[r²SCAN] tetragonal Be₂SnSiP₄ in I4̄, (101) slab (remark: may be polar): surface energy σ = 1.22 J/m^2
[r2SCAN+rVV10] La2S3 in Pnma: compression modulus = 77 GPa
[G0W0 from r2SCAN] orthorhombic YPt₂Si in Pnma: G0W0 quasiparticle lifetime of electrons 2 eV above the Fermi level = 10.1 fs, G₀W₀ IMFP for 2 eV electrons = 2.3 nm, G₀W₀ IMFP for 5 eV electrons = 0.7 nm, G0W0 quasiparticle lifetime of holes 2 eV below the Fermi level = 9.0 fs, hole IMFP at 2 eV (G0W0) = 1.8 nm
[r²SCAN] tetragonal MgCdSe₂ in P4̄m2, (112) slab: VBM depth below vacuum = 6.28 eV
[r²SCAN] monoclinic CuInTeS in Cc, temperature: 300: lattice thermal conductivity along the most conductive direction at room temperature (BTE, r2SCAN) = 6.67 W m-1 K-1, lattice contribution to the thermal conductivity at room temperature (directional average, single isotope per element, r2SCAN + BTE) = 5.97 W m-1 K-1, τ_4ph⁻¹/τ_tot⁻¹ for heat-carrying modes (r2SCAN-BTE, T = 300 K) = 15.2 %, phonon MFP at 50% of cumulative κL at room temperature from the Boltzmann transport equation with r2SCAN = 120.7 nm, lattice thermal conductivity κa at room temperature from r2SCAN BTE calculations = 5.87 W m-1 K-1, b-axis lattice thermal conductivity at room temperature from the Boltzmann transport equation with r2SCAN = 5.18 W m-1 K-1
[strained cells' stresses (r2SCAN+rVV10)] tetragonal ScIn₃S₆ in I4₁/amd, temperature: 900, bands: hse06, carriers: holes, doping: 19: longitudinal (P-wave) modulus fed into AMSET = 91 GPa
[r2SCAN+rVV10] tetragonal In₅Bi₃ in I4/mcm: magnetic moment = 0.00 μB per atom
[Boltzmann equation in the hybrid HSE06] orthorhombic cadmium diphosphide: κC/(κP + κC) at room temperature (phonon BTE, HSE06) = 0.52 %, ratio of largest to smallest principal lattice thermal conductivity at room temperature from the phonon Boltzmann equation at the HSE06 level = 1.15, lowest principal lattice thermal conductivity (LTC) at room temperature from an HSE06 phonon BTE calculation = 9.69 W m-1 K-1, mean relative phonon linewidth at room temperature (BTE, HSE06) = 0.98 %, average lattice thermal conductivity at room temperature from the Boltzmann transport equation (HSE06) = 10.19 W m-1 K-1, κl,avg (HSE06, T = 300 K, grain size 20 nm) = 1.5 W m-1 K-1; vs measured: CdP2 (P43212): thermal conductivity = 15 W/(m K) (single crystal, 300 K)
[r²SCAN] Y2CdPb3 in Cmmm, (131) surface: work function φ = 3.75 eV
[r2SCANh] CuGaSnS4 in I-4: E_f = -0.61 eV atom⁻¹
[r²SCAN] hexagonal Hf₂Mn₃Ir in P6₃/mmc: compression modulus = 130 GPa
[HSE] orthorhombic Zr₃WN₆ in Cmc2₁: calculated smallest valence-to-conduction band separation at the same k-point = 2.90 eV
[strained cells' levels (r2SCAN, without spin-orbit coupling)] SrZrO3 in Pnma: deformation potential constant for holes = 3.3 eV
[HSE] orthorhombic NaSi₂N₃ in Cmc2₁: calculated energy gap = 5.81 eV
[r2SCAN+rVV10, with independent particles] GaSnSb in I4mm: k_film(193 nm) = 2.24, index of refraction of the film at 193 nm = 0.43, thickness for OD 3 at 193 nm = 53 nm
[r2SCAN+DMFT at 600 K with a fixed double counting, paramagnetic, with an assumed rate for phonons] hexagonal Mn₃Sn in P6₃/mmc: electrical resistivity at 600 K from dynamical mean-field theory = 207 micro-ohm cm, S (DMFT, 600 K) = 5.5 μV K⁻¹
[r2SCAN+U] DyFeO3 in Pnma (remark: 4f moments left out): largest atomic magnetic moment = 3.93 Bohr magnetons, net magnetization = 0.00 T, energy change from FM to the most stable non-FM ordering = -207 meV per magnetic atom; vs measured: saturation magnetisation = 0.01281 T (orthorhombically distorted perovskite)
[r²SCAN] tetragonal TbScGe in I4/mmm (remark: 4f moments left out): magnetic moment = 0.30 μB per atom
[r²SCAN] monoclinic AgZnGaSe₃ in Cm: mass density = 5.49 g/cc, energy relative to competing phases = 21 meV/atom, crystal binding energy relative to isolated atoms = 3.08 eV atom⁻¹
[r²SCAN] La3RhSn in Pnma: E_f = -0.81 eV atom⁻¹
[LDA] trigonal Bi₂Te in P3̄m1: atomic volume = 33.0 A^3/atom
[r2SCAN+DMFT at 600 K with no U on the anions] NiSeO4 in Cmcm: DMFT absorption onset (α = 5 μm⁻¹) in the insulating state = 4.0 eV, DMFT-calculated solar absorptivity at a film thickness of 200 nm = 0.8 %, DMFT-calculated linear absorption coefficient for 633 nm light = 0.0 per μm, DMFT reflectance at 633 nm = 10 %, paramagnetic band gap in the DMFT optical calculation = 2.8 eV
[Boltzmann equation in r2SCAN, with C's mass set to 3] rhombohedral Y₂CTe in R3̄m, temperature: 300, mass of: C, mass: 3.0 (remark: without scattering by electrons; metallic, and in good metals electrons carry most of the heat; the lattice part leaves out scattering by electrons, so may be too high): directionally averaged κL at room temperature from the r2SCAN phonon BTE with one element's mass altered = 8.05 W m-1 K-1, lattice thermal conductivity along the most conductive direction at room temperature (BTE, r2SCAN, atomic mass of one element changed) = 9.35 W m-1 K-1, smallest principal component of the lattice thermal conductivity tensor at room temperature from the Boltzmann transport equation with r²SCAN and a modified mass for one element = 7.40 W m-1 K-1, κL,max/κL,min at room temperature (r²SCAN, BTE, mass of one element modified) = 1.26, κ_lat (avg., isotopically pure, 300 K, r2SCAN-BTE, mass of one element modified) = 8.26 W m-1 K-1, lattice thermal conductivity along the a axis at room temperature from the Boltzmann transport equation in r2SCAN with the atomic mass of one element changed = 7.40 W m-1 K-1
[r2SCAN+DMFT at 600 K with a fixed double counting] orthorhombic NdFe₅Ga₇ in Imm2 (remark: 4f levels left out): DMFT luminous transmittance of a 10 nm thick metallic film = 20 %, calculated paramagnetic-state gap in the dynamical mean-field theory calculation of optical properties = 0.0 eV, ratio of DMFT to DFT optical spectral weight up to 0.5 eV = 82 %, DMFT-calculated linear absorption coefficient for 5000 nm light = 25.0 per μm, DMFT reflectance at 5000 nm = 81 %, α_sol (flat surface, DMFT) = 43.4 %